In2SSe2 (R-3m) by rVV10 → bulk elastic modulus 39 GPa
InGa5As6 (P3m1) by HSE → theoretical energy band gap 0.85 eV
Be3CdTe4 (Cm, No. 8) by GGA-PBEsol → bulk elastic modulus 53 GPa
NbTaMo4 (Cmmm, No. 65) by SevenNet-l3i5 (machine-learned potential) → average volume per atom 16.6 A^3/atom
In3PSb2 (P3m1, No. 156) by rVV10 → mean density of states in a window of roughly ±0.2 eV centred on EF 0.064 states/eV per atom
BaCuZnGa2 (I-4m2, No. 119) by GGA-PBEsol → bulk elastic modulus 59 GPa
LaSbS2F2 (Pmn21, No. 31), +2.25% isotropic strain within the (001) plane by GGA-PBEsol → average volume per atom 18.9 A^3/atom
CaZn2SnSi (I-4m2, No. 119) by GGA-PBEsol (remark: without LO-TO splitting) → maximum zone-center phonon frequency (no LO-TO splitting) 254 cm^-1
orthorhombic calcium metagermanate perovskite, -2.25% isotropic strain within the (100) plane by PET-MAD-S 1.6 (machine-learned potential) → average volume per atom 10.1 A^3/atom [measured: unstrained CaGeO3 (Pnma): volume 10.32 Å³/atom (diffraction)]
Pt7Cu (Fm-3m) by HISS → average volume per atom 14.6 A^3/atom [measured: volume 14.77 Å³/atom (diffraction)]
orthorhombic SrCuO2, -1% isotropic strain within the (010) plane by PET-OMAD-S (machine-learned potential) (remark: without LO-TO splitting) → maximum zone-center phonon frequency (no LO-TO splitting) 571 cm^-1 [measured: unstrained SrCuO2 (Cmcm): highest zone-centre phonon 580 cm⁻¹ (single crystal, polarized far-infrared reflectivity fit)]
TiAgZn (P-6m2), on the lattice of HfAgZn by GGA-PBEsol → lowest optical phonon frequency at Γ (imaginary shown as negative) 63.23 cm^-1
Y2Ni6B (Fm-3m, No. 225) by SevenNet-l3i5 (machine-learned potential) (remark: doubtful: the cell is unstable against strain in DFT) → bulk elastic modulus 139 GPa
zinc monoselenide, strained +1.8% in shear between [110] and [001] by Stillinger-Weber (force field) → strain energy per atom 0.697 meV/atom, stress in shear 0.545 GPa
WTlOBr4 (C2/m), +1.6% biaxial strain in the (100) plane, other dimensions held by r²SCAN+rVV10 → lowest optical phonon frequency at Γ (imaginary shown as negative) -118.9 cm^-1
calcium fluorotitanate (Fm-3m, No. 225) by GGA-PBEsol (remark: without LO-TO splitting) → maximum zone-center phonon frequency (no LO-TO splitting) 642 cm^-1